DFT results

crystal & space group & case & functional & remark & result & experiment \\
\hline
Hf2SnS6 & C2/m & sheet, 1 layer & PW91 & - & directionally averaged hole effective mass (harmonic mean) 0.367 mₑ & - \\
Fe-Pt-Pd-Ni compound FePtPd2Ni4 & #25 & point defect V_Ni^0 (site 2 of 4), biaxially strained by -0.5% in the (010) plane (tetragonal {100}), cell of 32 atoms & DFT-PBEsol & - & N(E) within ~0.4 eV of E_F 1.115 states/eV per atom; spin polarization near E_F -39.52 %; net spin magnetization integrated over the cell 23.87 μB; highest spin moment of any atom 2.939 μB & - \\
nickel(II) aluminate spinel & - & - & DFT-PBEsol & - & net spin moment 0.29 μB/atom & - \\
germanium & #206 & (110) surface, H-passivated thin film, t = 7.4 Å & DFT-PBE & - & electron affinity 3.93 eV & - \\
Hf2Zr2C3N & #166 & - & r2SCAN+rVV10 & - & N(E) within ~0.2 eV of E_F 0.138 states/eV per atom & - \\
Co4Pt2TiNiAl8 & Imm2 & - & DFT-PBE & - & mass density 7.495 g cm⁻³; average nearest-neighbor distance 2.496 angstrom; unit cell dimension a 6.561 angstrom; lattice constant b 7.975 angstrom; lattice constant c 8.031 angstrom; average nearest-neighbor distance around Ni (CN = 14) 2.744 angstrom & - \\
L12 Ag3In & #221 & point defect V_In^0, 32-atom supercell, In-rich conditions & DFT (LDA) & - & defect formation enthalpy ΔH_f 1.09 eV & - \\
Li3OCl & Pm-3m & N substituting for O, 1 in 8 & r2SCAN+rVV10 & doubtful: it includes the strain energy of another functional's geometry & energy of substitution 6.36 eV & - \\
potassium cadmium arsenide K4CdAs2 & #166 & - & DFT-r2SCAN & - & mass density 2.583 g cm⁻³; average nearest-neighbor distance 2.994 angstrom; unit cell dimension a 5.787 angstrom; lattice constant c 27.83 angstrom; average distance from As to the nearest atom 2.482 angstrom & a = 5.797, c = 27.724 Å (diffraction) \\
ordered AlSe0.5S0.5 & #156 & isolated sheet, 2-layer stack & DFT (LDA) & - & cleaving energy 0.13 J m⁻² & - \\
lead cadmium telluride Pb5CdTe6 & #2 & point defect Te_Pb^0 (site 2 of 3), 24-atom host supercell, chemical potentials taken from the elemental phases & r2SCAN+rVV10 & doubtful: it includes the strain energy of another functional's geometry & defect formation enthalpy ΔH_f 1.45 eV & - \\
gallium aluminum nitride Ga2AlN3 & #156 & point defect As_N (site 3 of 6), substituted fraction x = 1/18 & HSE06@PBE & - & calculated width of the largest electronic gap close to E_F 2.585 eV; calculated occupied-unoccupied gap 2.585 eV & Ga2AlN3 (alloy, P63mc): band gap 4.09 eV (film, photoluminescence peak) \\
silver diphosphide & #14 & (001) surface, 10.7 Å thick & HSE06+D3(BJ) & doubtful: the step to a band edge, which was taken from another method's bands, may not hold here & E_vac − E_VBM 5.40 eV & - \\
GaAlB3N5 & #160 & - & DFT-HSE06 & - & calculated width of the largest electronic gap close to E_F 3.586 eV; calculated occupied-unoccupied gap 3.586 eV & - \\
beta-zirconium chloronitride & - & isolated sheet, 2-layer stack & rev-vdW-DF2 & - & electron affinity 4.97 eV & - \\
ordered Hf0.25Ti0.75N & #12 & (010) surface, 6.1 Å thick & DFT (LDA) & - & work function φ 3.63 eV & - \\